compound & symmetry & case & theory & remark & result & measured \\
\hline
LaScAl4 & F-43m & - & r2SCAN & - & a 7.875 Å & - \\
rhombohedral Zr$_2$AlN & R-3m, No. 166 & - & r2SCAN & - & a 3.237 Å; c lattice constant 21.71 Å & - \\
tetragonal MgP$_2$ & P4$_3$2$_1$2, No. 96 & Li$_{Mg}$, substituted fraction x = 1/16 & r2SCAN & - & a 5.293 Å; c lattice constant 19.69 Å; average of the 4 shortest interatomic distances from the doping site 2.557 Å; volumetric strain based on volume per atom -0.346 % & - \\
Ba3W2O9 & R-3c & Se substituting for W, 1 in 4 & HSE06 & - & a 10.08 Å; c lattice constant 14.22 Å; average of the 3 shortest interatomic distances from the doping site 1.720 Å; volumetric strain based on volume per atom -0.551 % & - \\
Heusler FeCo2Ge & Fm-3m & Zr substituting for Fe, 1 in 8 & PBEsol & - & a 5.698 Å; average of the 8 shortest interatomic distances from the doping site 2.558 Å; volumetric strain based on volume per atom 2.494 % & - \\
double perovskite barium holmium niobate & - & - & PBEsol & - & a 8.396 Å; density ρ 7.054 g/cm^3; avg. NN distance r$_{NN}$ 2.207 Å; shortest interatomic contact 1.988 Å & a = 8.439 Å (polycrystal, powder X-ray diffraction) \\
monoclinic V$_{10}$Co & C2/m, No. 12 & - & r2SCAN & - & a 12.03 Å; cell parameter along the b axis 4.214 Å; c lattice constant 6.402 Å; density ρ 6.675 g/cm^3; avg. NN distance r$_{NN}$ 2.506 Å; β angle of the conventional unit cell 119.4 degrees & - \\
rhombohedral PdNi$_2$Si$_4$ & R-3m, No. 166 & Ga$_{Si}$ (9-fold site), substituted fraction x = 1/16 & r2SCAN & - & a 3.670 Å; c lattice constant 24.55 Å; average of the 9 shortest interatomic distances from the doping site 2.706 Å; volumetric strain based on volume per atom 0.489 % & - \\
monoclinic Mg$_4$Cd$_4$Se$_5$Te$_3$ & Pm, No. 6 & Na$_{Mg}$ (site 2 of 4), substituted fraction x = 1/8 & r2SCAN & - & a 7.648 Å; cell parameter along the b axis 4.368 Å; c lattice constant 14.42 Å; average of the 4 shortest interatomic distances from the doping site 2.853 Å; volumetric strain based on volume per atom 0.351 % & - \\
monoclinic In$_2$AlN$_2$P & C2, No. 5 & - & r2SCAN & - & a 5.125 Å; cell parameter along the b axis 15.32 Å; c lattice constant 3.550 Å; density ρ 5.216 g/cm^3; avg. NN distance r$_{NN}$ 2.138 Å; average distance between In and its 4 nearest neighbours 2.263 Å & - \\
Na2AgCl3 & C2/m & Pb substituting for Ag, 1 in 5 & r2SCAN & - & a 6.916 Å; cell parameter along the b axis 12.00 Å; c lattice constant 3.967 Å; average of the 6 shortest interatomic distances from the doping site 3.059 Å; volumetric strain based on volume per atom 4.337 % & - \\
triclinic Cd$_4$HgS$_4$Se & P1, No. 1 & - & r2SCAN & - & a 4.200 Å; cell parameter along the b axis 5.931 Å; c lattice constant 11.11 Å & - \\
orthorhombic In$_3$AlAs$_2$Sb$_2$ & Amm2, No. 38 & - & r2SCAN & - & a 4.391 Å; cell parameter along the b axis 8.838 Å; c lattice constant 12.46 Å & - \\
reidite (zirconium(IV) silicate) & I4$_1$/a, No. 88 & As$_{O}$, substituted fraction x = 1/16 & HSE06 & - & a 4.847 Å; c lattice constant 10.76 Å; mean dopant–nearest-neighbour distance 2.244 Å; volumetric strain based on volume per atom 7.701 % & - \\
Al8C3N4 & R-3m & Si substituting for C (6-fold site), 1 in 9 & r2SCAN & - & a 3.258 Å; c lattice constant 55.69 Å; average of the 6 shortest interatomic distances from the doping site 2.341 Å; volumetric strain based on volume per atom 3.373 % & - \\
wurtz-stannite CZSiS & - & C$_{Si}$, substituted fraction x = 1/4 & r2SCAN & - & a 7.236 Å; cell parameter along the b axis 6.345 Å; c lattice constant 6.054 Å; average of the 4 shortest interatomic distances from the doping site 1.885 Å; volumetric strain based on volume per atom -3.033 % & - \\
tetragonal dialuminum triselenide (Al$_2$Se$_3$) & I4$_1$md, No. 109 & - & r2SCAN & - & a 7.094 Å; c lattice constant 11.07 Å & - \\
triclinic V$_2$OF$_4$ & P-1, No. 2 & Sn$_{V}$, substituted fraction x = 1/8 & HSE06 & - & a 5.003 Å; cell parameter along the b axis 5.599 Å; c lattice constant 7.136 Å; average of the 6 shortest interatomic distances from the doping site 2.360 Å; volumetric strain based on volume per atom 7.913 % & - \\
tetragonal ScNbGe & P4/nmm, No. 129 & - & r2SCAN & - & a 3.921 Å; c lattice constant 7.413 Å; density ρ 6.132 g/cm^3; avg. NN distance r$_{NN}$ 2.798 Å; shortest interatomic contact 2.773 Å & - \\
hexagonal Hf$_4$SnC$_2$Bi & P-6m2, No. 187 & - & r2SCAN & - & a 3.388 Å; c lattice constant 14.28 Å & - \\
Ir2Co & C2/m & Mn substituting for Co, 8.33% Mn & PBEsol & - & a 9.623 Å; cell parameter along the b axis 2.680 Å; c lattice constant 6.229 Å; average of the 12 shortest interatomic distances from the doping site 2.621 Å; volumetric strain based on volume per atom 0.041 % & - \\
hexagonal lanthanum yttriate (LaYO$_3$) & P-6m2, No. 187 & - & r2SCAN & - & a 6.158 Å; c lattice constant 3.149 Å & - \\
monoclinic lithium superoxide (LiO$_2$) & P2$_1$/c, No. 14 & - & PBEsol & - & a 4.584 Å; cell parameter along the b axis 4.753 Å; c lattice constant 6.444 Å & - \\
MnPdNiAu & I-4m2 & Li substituting for Ni, 1 in 8 & r2SCAN & doubtful & a 3.923 Å; c lattice constant 7.498 Å; average of the 12 shortest interatomic distances from the doping site 2.754 Å; volumetric strain based on volume per atom 0.397 % & - \\
beta-YPS & - & Ag$_{Y}$, substituted fraction x = 1/6 & r2SCAN & - & a 6.841 Å; cell parameter along the b axis 8.931 Å; c lattice constant 4.731 Å; average of the 6 shortest interatomic distances from the doping site 2.214 Å; volumetric strain based on volume per atom -1.247 % & - \\
InGa2Al5N8 & P3m1 & Cd substituting for In, 1 in 4 & r2SCAN & - & a 3.164 Å; c lattice constant 20.74 Å; average of the 4 shortest interatomic distances from the doping site 2.158 Å; volumetric strain based on volume per atom -0.130 % & - \\
B19 TiPd & Pmma, No. 51 & - & r2SCAN & - & a 4.560 Å; cell parameter along the b axis 2.779 Å; c lattice constant 4.873 Å & a = 4.56 Å (powder, X-ray diffraction, on the paper's own axes) \\
WC-type niobium(III) nitride & - & Co$_{Nb}$, substituted fraction x = 1/18 & r2SCAN & - & a 2.946 Å; c lattice constant 2.866 Å; average of the 6 shortest interatomic distances from the doping site 2.297 Å; volumetric strain based on volume per atom -0.832 % & - \\
trigonal GaB$_5$P$_6$ & P3m1, No. 156 & O$_{P}$ (site 2 of 6), 5.56% O substitution & r2SCAN & - & a 3.214 Å; c lattice constant 16.84 Å; average of the 3 shortest interatomic distances from the doping site 1.646 Å; volumetric strain based on volume per atom -2.724 % & - \\
monoclinic Ti$_4$Al$_7$Ge & C2, No. 5 & middle pair & r2SCAN & - & a 5.567 Å; cell parameter along the b axis 24.23 Å; c lattice constant 5.567 Å; minimum Ge–Ge separation 3.869 Å & - \\
chalcopyrite copper aluminum selenide & I-42d, No. 122 & - & HSE06 & - & a 5.622 Å; c lattice constant 11.02 Å; density ρ 4.736 g/cm^3; avg. NN distance r$_{NN}$ 2.407 Å; average distance between Cu and its 4 nearest neighbours 2.442 Å & a = 5.606, c = 10.9 Å (powder), density 4.7 g/cm³ (chalcopyrite) \\
trigonal niobium hemicarbide (Nb$_2$C) & P-3m1, No. 164 & In$_{Nb}$, substituted fraction x = 1/18 & r2SCAN & - & a 3.141 Å; c lattice constant 4.996 Å; average of the 3 shortest interatomic distances from the doping site 2.453 Å; volumetric strain based on volume per atom 0.857 % & - \\